DFT results

| compound | symmetry | case | functional | remark | result | experimental value |
|---|---|---|---|---|---|---|
| MnCo3Ga4 | P4/mmm | - | HISS | - | magnetic moment per atom 1.09 μB per atom | - |
| Rh3Ga | I4/mmm, No. 139 | - | optPBE-vdW | - | formation energy -0.30 eV/atom | - |
| yttrium(III) selenide (Y2Se3) | C2/m, No. 12 | - | WC | doubtful | average electron effective mass 0.38 m_0 | - |
| Sn2HfO6 | P-31m, No. 162 | - | r2SCANh | - | calculated lowest direct bandgap 4.608 eV | - |
| ReHfS2Te2 | P3m1, No. 156 | - | HISS+SOC | - | calculated bandgap energy 0.00 eV | - |
| AlGaMgS2Te2 | P1, No. 1 | - | DFT (LDA) | - | directionally averaged hole effective mass (harmonic mean) 1.009 m_0 | - |
| AlZn2 | Cmmm, No. 65 | - | vdW-DF-cx | - | D(E) averaged from about 0.2 eV below to about 0.2 eV above EF 0.294 states/eV per atom | - |
| alpha-tungsten(VI) oxide | P4/ncc, No. 130 | -1.5% uniaxial strain parallel to [110] | AM05 | - | cell volume per atom 13.3 Å3/atom | unstrained WO3 (P4/ncc): volume 13.74 Å³/atom (diffraction) |
| Li2SrTiO4 | I-42m | - | rigid-ion Morse (force field) | - | cell volume per atom 12.3 Å3/atom | - |
| Ta2Nb | Fd-3m, No. 227 | - | PET-MAD-S 1.6 (machine-learned potential) | - | shear modulus (VRH average) 55.78 GPa; VRH-averaged elastic modulus E 149.2 GPa; second-order elastic constant C11 240.0 GPa; second-order elastic constant C12 108.8 GPa; second-order elastic constant C44 50.07 GPa; Poisson's ratio (Hill) 0.337 | - |
| Al4BNAs4 | R3m, No. 160 | - | r2SCAN+SOC | - | cell volume per atom 18.3 Å3/atom | - |
| niobium monoselenide (NbSe) | P6_3/mmc, No. 194 | - | DFT (LDA) | - | formation energy -0.70 eV/atom | - |
| Al3NiIr2Ti3 | P-62m, No. 189 | (0001) biaxial strain, ε = +3% | DFT-PBEsol | - | min. optical phonon freq. at Γ (imag. as negative) 85.71 cm⁻¹ | - |
| Hf2Zr2CN3 | P4/mmm | - | DFT-PBEsol | - | D(E) averaged from about 0.2 eV below to about 0.2 eV above EF 0.274 states/eV per atom; shear modulus (VRH average) 175.3 GPa; VRH-averaged elastic modulus E 432.2 GPa; second-order elastic constant C11 588.9 GPa; second-order elastic constant C12 110.6 GPa; second-order elastic constant C13 108.3 GPa | - |
| Sn2NiCuPd | P3m1, No. 156 | - | HISS | - | D(E) averaged from about 0.2 eV below to about 0.2 eV above EF 0.224 states/eV per atom | - |
| TiV2Co6Sn3 | Immm | at 16 GPa | mBEEF | - | D(E) averaged from about 0.4 eV below to about 0.4 eV above EF 0.350 states/eV per atom; spin polarisation in the vicinity of the Fermi level 96.66 %; highest spin magnetic moment among all atomic sites 1.150 μ_B | - |
| epsilon-indium monoselenide | - | +2.4% uniaxial strain parallel to [0001] | rVV10 | - | cell volume per atom 31.1 Å3/atom | - |
| SnHf2S6 | P-3m1, No. 164 | under 1 GPa | HSE06+D3 | - | cell volume per atom 22.0 Å3/atom | - |
| ZnCuYLa | P4mm, No. 99 | keeping the LaYAuZn lattice | DFT-r2SCAN | - | bulk resistivity × MFP, basal plane 12.32 10⁻¹⁶ Ω m²; product of resistivity and electron mean free path along the c direction 19.65 10⁻¹⁶ Ω m² | - |
| Hg3K3Rb3Te2Se | Imm2, No. 44 | under 3 GPa | SevenNet-l3i5+D3(BJ) (machine-learned potential) | doubtful: it relaxed to a cell whose proportions differ from the given one's by over 8% | cell volume per atom 31.4 Å3/atom | - |
| FrAu2CuSe2 | C2/m | - | DFT-HSE06 | - | calculated lowest direct bandgap 2.430 eV | - |
| LaRbO2 | P6_3/mmc, No. 194 | keeping the KLaO2 lattice | DFT-HSE06 | - | calculated lowest direct bandgap 5.021 eV | - |
| Sn2GeSi5 | P3m1, No. 156 | (0001) biaxial strain, ε = -0.8% | GFN1-xTB (tight binding) | - | cell volume per atom 24.5 Å3/atom | - |
| Zn2Y2Cu2As3P | Cm | +1% biaxial strain in the (001) plane | PET-OMAD-S (machine-learned potential) | - | E(ε) − E(0) 1.119 meV per atom; mean in-plane stress σ∥ (positive = tensile) 1.008 GPa | - |